Calculated properties

Mg4Zn4S5Se3 [R3m], -3% biaxial strain in the (0001) plane | SevenNet-0 (machine-learned potential) | total energy per atom referenced to zero strain: 14.51 meV atom⁻¹ | mean in-plane stress (negative in compression): -3.484 GPa
Fe2PtNi [Cmmm] | EAM (force field) | Voigt–Reuss–Hill shear modulus: 49.35 GPa | polycrystalline Young's modulus (Hill): 135.1 GPa | polycrystalline Poisson's ratio ν (Hill average): 0.369 | polycrystalline longitudinal sound velocity: 4.301 km/s | polycrystalline transverse sound velocity: 1.959 km/s | θD from elastic constants: 288.8 K
trigonal Mo1 S1 Te1 [P3m1, #156], -2% biaxial strain in the (0001) plane | rVV10 | atomic volume: 21.6 Å³ per atom
In2GaP2As [P3m1] | DFT-r2SCAN | atomic volume: 24.8 Å³ per atom
orthorhombic Al1 P1 S4 [I222, #23] | rev-vdW-DF2 | ΔHf: -0.68 eV/atom
triclinic Al1 Ga1 In2 S6 [P1, #1] | MACE-MPA-0 (machine-learned potential) | atomic volume: 25.5 Å³ per atom
hexagonal Pt2 Si1 [P6_3/mmc, #194] | DFT-PBEsol | average DOS within approximately ±0.2 eV of the Fermi level: 0.421 states/eV per atom
orthorhombic Fe1 Ge2 Mn3 O8 [Imma, #74] | PBE+U | net magnetic moment μ: 0.07 Bohr magnetons per atom
tetragonal Pb5 S4 Te1 [I4/m, #87] | PBE0@PBE | theoretical smallest direct gap: 1.141 eV
HfTaS2Te2, sheet, +0.5% biaxial strain in its plane | DFT-r2SCAN | average DOS within approximately ±0.2 eV of the Fermi level: 0.467 states/eV per atom | total energy per atom referenced to zero strain: 0.352 meV atom⁻¹ | average in-plane stress (tensile positive): 0.430 N/m
tetragonal La2 Mg1 O4 [I4/mmm, #139] | DFT (LDA) | hole effective mass mh* harmonically averaged over directions: 1.798 mₑ
monoclinic Sb2 Se3 [P2_1/m, #11] | DFT-PBEsol (remark: doubtful: it includes the strain energy of another functional's geometry) | ΔHf: -0.22 eV/atom [experiment: Sb2 Se3 (Pnma): formation enthalpy = -127.7 kJ/mol (298 K)]
In5GaAs6 [P31m] | PET-OMAD-S (machine-learned potential) | lowest zone-center optical phonon frequency (negative if imaginary): 40.09 cm-1
Ti2TaRu3 [Cmmm], +1.5% shear strain between [001] and [100] | optB88-vdW (remark: doubtful) | average DOS within approximately ±0.4 eV of the Fermi level: 0.598 states/eV per atom
tetragonal Bi1 La1 O1 Se2 [P4/nmm, #129] | SevenNet-l3i5+D3(BJ) (machine-learned potential) | ΔHf: -1.78 eV/atom
antifluorite Mg2Sn [Fm-3m, #225], at 1 GPa | DFT-PBEsol | average DOS within approximately ±0.2 eV of the Fermi level: 0.075 states/eV per atom
orthorhombic Mn4 Se3 Te1 [Pmm2, #25], -1.2% uniaxial strain along [100] | DFT-PBE | net magnetic moment μ: 0.00 Bohr magnetons per atom
B2 FeCo | PBE+rVV10L | average DOS within approximately ±0.2 eV of the Fermi level: 0.720 states/eV per atom | mean Fermi velocity ⟨vF⟩: 3.853 10⁵ m/s | spin polarization near the Fermi level: -56.43 % | largest single-site spin moment (m_max): 2.778 μ_B [experiment: ordered moment = 3 μB (B2, for Fe, ordered alloy, approximate value, polarised neutron diffraction)]
tetragonal Ga1 In1 O3 [I4/mcm, #140], at 9 GPa | DFT-PBE | atomic volume: 10.6 Å³ per atom [experiment: Ga1 In1 O3 (P63/mmc) at ambient pressure: volume = 11.42 Å³/atom (diffraction)]
LuAlO3 [R32] | DFT-r2SCAN | theoretical electronic band gap: 4.81 eV
NaCl-type SnSb, +2% biaxial strain in the (001) plane | DFT (LDA) | average DOS within approximately ±0.2 eV of the Fermi level: 0.469 states/eV per atom | mean Fermi velocity ⟨vF⟩: 13.05 10⁵ m/s | total energy per atom referenced to zero strain: 10.72 meV atom⁻¹ | mean in-plane stress (negative in compression): 2.876 GPa
trigonal Hf1 Te2 [P-3m1, #164], at 6 GPa | DFT (LDA) | atomic volume: 24.7 Å³ per atom
orthorhombic Si4 Ta1 W1 [Cmmm, #65], -2.25% uniaxial strain along [001], other dimensions held | DFT-PBEsol | average DOS within approximately ±0.2 eV of the Fermi level: 0.239 states/eV per atom | total energy per atom referenced to zero strain: 10.66 meV atom⁻¹ | uniaxial stress σ (positive in tension): -11.10 GPa
hexagonal C1 Zr1 [P6_3mc, #186] | PET-OMAD-S (machine-learned potential) | atomic volume: 15.0 Å³ per atom [experiment: C1 Zr1 (Fm-3m): volume = 12.98 Å³/atom (298 K, diffraction)]